Au4Ga4Se6TeS (space group Amm2); PBE; formation energy per atom -0.2 eV/atom
NaRu3Si2 (space group P6/mmm, #191); PET-OMat-S (machine-learned potential); formation energy per atom -0.1 eV/atom
MgSnSi2O7 (space group C2, #5); LAK (remark: doubtful: it includes the strain energy of another functional's geometry); formation energy per atom -2.8 eV/atom
YScGaN3 (space group P3m1); PET-OMat-S (machine-learned potential); formation energy per atom -1.2 eV/atom
ordered Cd0.5Mg0.5Cl2 (space group C2/m, #12); BLYP+D3; formation energy per atom -1.9 eV/atom
infinite-layer CaCuO2; PBE; formation energy per atom -1.8 eV/atom
WVS3Te (space group Pmn21, #31); MACE-MPA-0 (machine-learned potential) (remark: doubtful: it includes the strain energy of another functional's geometry); formation energy per atom -0.6 eV/atom
ZrTi3Si4 (space group Pmc21), Pmc21 order with 40% unlike pairs; PBEsol; formation energy per atom -0.9 eV/atom
Ni3AuO4 (space group P42mc); PBE+U; formation energy per atom -0.5 eV/atom
BaSnZr2O6 (space group Amm2, #38); MACE-MPA-0 (machine-learned potential); formation energy per atom -3.0 eV/atom
KTaO3 (space group R3m, #160); MACE-MPA-0+D3(BJ) (machine-learned potential); formation energy per atom -2.9 eV/atom; vs observed: KTaO3 (perovskite, Pm-3m): formation enthalpy = -1408 kJ/mol (powder, calorimetry)
Mg6AuAg (space group P4/mmm); PBEsol; formation energy per atom -0.2 eV/atom
half-Heusler NbFeBi; PET-OMat-S (machine-learned potential); formation energy per atom 0.1 eV/atom
ordered Zr0.125Ti0.875Si (space group Pmmm, #47); vdW-DF2; formation energy per atom -0.3 eV/atom
TiVSi2 (space group R-3m, #166); r2SCAN; formation energy per atom -0.2 eV/atom
SrFePbBi (space group I4/mmm); PBEsol (remark: not the ground state); formation energy per atom -0.1 eV/atom
HgCdTe2 (space group P-4m2); r2SCAN (remark: doubtful: it includes the strain energy of another functional's geometry); formation energy per atom -0.4 eV/atom
NbPtS4 (space group P2/m, #10); r2SCAN (remark: doubtful: it includes the strain energy of another functional's geometry); formation energy per atom -0.7 eV/atom
NiP2 (space group Pnnm, #58); PBE; formation energy per atom -0.4 eV/atom; vs observed: NiP2 (C2/c): formation enthalpy = -40 kcal/mol (298 K)
ZrSnS4 (space group P-4m2, #115); PBEsol; formation energy per atom -0.8 eV/atom
Cd6SSe2Te3 (space group C2, #5); optB86b-vdW (remark: doubtful: it includes the strain energy of another functional's geometry); formation energy per atom -0.4 eV/atom
VN (space group P63/mmc, #194); PBE; formation energy per atom -1.1 eV/atom; vs observed: VN (face centred cubic, Fm-3m): formation enthalpy = -218 kJ/mol, or -1.13 eV/atom
LuYOsMg (space group F-43m, #216); PBEsol; formation energy per atom -0.2 eV/atom
IrNiGeSi (space group Pmc21); PBE (remark: doubtful: it includes the strain energy of another functional's geometry); formation energy per atom -0.4 eV/atom
Bi2FeAlO6 (space group R3, #146); r2SCAN (remark: not the ground state; doubtful: it includes the strain energy of another functional's geometry); formation energy per atom -1.9 eV/atom
ordered Hg0.2Zn0.8S (space group I-4m2, #119); PBE; formation energy per atom -0.7 eV/atom
CaCo3Si6 (space group Cmcm, #63); PBE; formation energy per atom -0.4 eV/atom
Au2FI (space group Amm2, #38); PBEsol+D3(BJ) (remark: doubtful: it includes the strain energy of another functional's geometry); formation energy per atom -0.3 eV/atom
ZrTaC2 (space group P4/mmm, #123); PBEsol; formation energy per atom -0.8 eV/atom
BiAs3Se2Te4 (space group Imm2, #44); PET-OMAD-S (machine-learned potential); formation energy per atom 0.0 eV/atom
Nb2W2S7Se (space group Pm, #6); PBE+D3(BJ); formation energy per atom -1.0 eV/atom
ordered Hf0.5Ti0.5Se2 (space group I-4m2, #119); PBE; formation energy per atom -1.0 eV/atom